Simulation summary

Ge4SnSSe4 in R3m, +2.25% uniaxial strain along [1-100] / HSE06 hybrid DFT / calculated lowest direct bandgap: 0.611 eV / strain energy Es: 2.099 meV/atom / uniaxial stress (tension positive): 1.147 GPa
ordered In₀.₆Ga₀.₂Al₀.₂P in Cm / r2SCAN+D3(BJ)-ATM / mean clamped-ion dielectric constant: 9.088 / directionally averaged long-wavelength refractive index: 3.015
Al4P3As in P-4m2 / DFT (PBEsol) / calculated lowest direct bandgap: 1.363 eV
B₄N₂PAs in P3m1 / HSE03 / volume: 9.2 A^3/atom
In₄AuAs₅ in Imm2 / DFT (PBEsol) / ΔHf: -0.06 eV/atom
TaNb3Pt in Cm / DFT-LDA (remark: doubtful: it includes the strain energy of another functional's geometry) / ΔHf: -0.25 eV/atom
SrPb2Te3 in P-3m1 / rev-vdW-DF2 / CBM effective mass: 0.15 mₑ
Ba₂CN₂BrI in Cm, under 1.5 GPa pressure / DFT (PBEsol) / lowest ω_opt(Γ) (< 0 if imaginary): 58.41 cm-1 / mean clamped-ion dielectric constant: 3.817 / directionally averaged long-wavelength refractive index: 1.954
RhNiCuIn in F-43m / AM05 / density of states N(E) averaged over approximately EF ± 0.2 eV: 0.319 states/eV per atom / ⟨vF⟩: 5.622 10⁵ m/s
ordered CuBS₁.₅Se₀.₅ in C2, biaxially strained by +1% in the (001) plane / DD-RSH-CAM / calculated band gap: 2.97 eV
MgCdHg3S5 in R3m / r2SCAN meta-GGA (remark: without LO-TO splitting) / highest-frequency Γ mode without LO–TO splitting: 359 cm-1
bismuth oxide (Bi₂O₃) in R-3c / HSE06 hybrid DFT / lowest ω_opt(Γ) (< 0 if imaginary): 71.67 cm-1
aluminum nitride (AlN) in R3m, under 5 GPa pressure / r2SCAN meta-GGA / change in cell volume: -2.226 %
ordered Mg₀.₂₅Zn₀.₇₅Se₀.₅Te₀.₅ in C2 / HSE06 hybrid DFT / calculated band gap: 2.41 eV
ordered MgS₀.₅Se₀.₅ in R-3m, under 5 GPa pressure / HSE06 hybrid DFT / calculated lowest direct bandgap: 3.900 eV
RbSnAs in R3m / WC / volume: 33.2 A^3/atom
Sr₂CaPbTe₄ in P2/m, uniaxial strain ε = +1.5% along [001] / DFT-LDA / volume: 33.5 A^3/atom
Zr2Pt2Se7Te in P3m1, +1% uniaxial strain along [1-100] / r2SCAN+D3(BJ) / average Poisson strain: -0.376 %
PtPb₃SeTe₃ in R3m / DFT (PBEsol) / ΔHf: -0.30 eV/atom
ordered PbS₀.₅Se₀.₅ in I4₁/amd / r2SCAN meta-GGA / calculated band gap: 0.66 eV; vs lab value: PbS0.5Se0.5 (alloy, Fm-3m): band gap 0.33 eV (300 K)
PbHgSeTe in P-6m2 / optB88-vdW (remark: without LO-TO splitting) / highest-frequency Γ mode without LO–TO splitting: 139 cm-1
CsI₂ in C2/m, under +4.5% shear between [010] and [100] / r2SCAN meta-GGA / strain energy Es: 0.837 meV/atom / τ: 0.107 GPa
Al₄NP₂Sb in P-4m2, biaxially strained by +1.6% in the (110) plane / HSE06 hybrid DFT / unit-cell parameter a: 3.828 Å / c: 10.57 Å / calculated density: 3.277 g/cm^3 / mean NN distance: 2.279 Å / minimum first-shell distance around P: 2.362 Å / longest P bond length in the first coordination shell: 2.365 Å
KInO₂ in P6₃/mmc / HSE06 hybrid DFT / volume: 14.5 A^3/atom